Calculated properties

formula & symmetry & case & method & remark & result & measured \\
\hline
Al1 Cu3 Pt1 & Imm2, No. 44 & - & PBEsol & - & volume per atom 12.6 Å³ per atom & - \\
Cu2InO4 & I41/a & - & r2SCAN & - & calculated E$_g$ 0.00 eV & - \\
cubic antiperovskite Sr$_3$SnO & - & - & r2SCAN & doubtful: the gap is so narrow that the bands may be crossed or inverted & calculated minimum direct energy gap 0.040 eV & - \\
Ga1 In1 S3 & Cmc2$_1$, No. 36 & +1.2% (010) biaxial strain & HSE06+D3(BJ) & - & calculated E$_g$ 2.64 eV & unstrained Ga1 In1 S3 (P61): band gap 2.73 eV (imaging spectroscopic ellipsometry) \\
Co2 Cr1 Ge1 & P4/mmm, No. 123 & +1.6% (110) biaxial strain & PBEsol & - & unit cell dimension a 3.923 Å; cell length c 3.018 Å; ρ 8.675 g cm⁻³; average nearest-neighbor distance ⟨d$_{NN}$⟩ 2.475 Å; shortest Co nearest-neighbour distance 2.475 Å; maximum first-shell Co–neighbour separation r$_{max}$ 3.018 Å & - \\
Ge1 Mn1 Sc1 & P4/nmm, No. 129 & - & r2SCAN & doubtful & B$_0$ 92 GPa & - \\
Cd2 Cu1 Sc1 Te4 & Fmm2, No. 42 & - & B3PW91 & - & calculated E$_g$ 2.46 eV & - \\
Hf1 S2 Se4 Ta2 & P3m1, No. 156 & pressurized to 2 GPa & rev-vdW-DF2 & - & volume per atom 21.6 Å³ per atom & - \\
Al5 N3 P2 & I4/mmm, No. 139 & in the Al$_5$N$_3$As$_2$ lattice & SOGGA & - & DOS within ~0.2 eV of E$_F$ 0.181 states/eV per atom & - \\
Br6 Ni2 Pb1 & P$\bar{3}$1m, No. 162 & - & optB88-vdW+U & - & harmonic mean of the directional hole effective masses 3.102 m0; maximum local spin moment 1.636 Bohr magnetons & - \\
Ca1 Lu1 S1 Se1 & P4mm, No. 99 & - & HSE06 & - & calculated E$_g$ 0.00 eV & - \\
Sn3Pb3STe5 & Cm & - & r2SCAN & - & formation energy from the elements -0.40 eV per atom & - \\
Ca4TiRuO8 & Cmmm & - & PBEsol & - & net magnetic moment μ 0.14 μB per atom & - \\
C$_{18}$H$_{10}$Cl$_2$O$_2$S$_2$ & P$\bar{1}$, No. 2 & -1.2% [100] uniaxial strain & r2SCAN+D3(BJ) & - & volume per atom 10.9 Å³ per atom & unstrained C18H10Cl2O2S2 (P-1): volume 11.20 Å³/atom (130 K, diffraction) \\
LaMnSb2 & P4/nmm & - & PET-OMat-S (machine-learned potential) & - & minimum optical phonon frequency ω$_{min}$ at the Γ point (imaginary modes negative) 56.99 cm-1 & - \\
Cd4 Se1 Te3 & P$\bar{4}$3m, No. 215 & -1.6% (001) biaxial strain & bond-order (force field) & - & volume per atom 31.8 Å³ per atom & - \\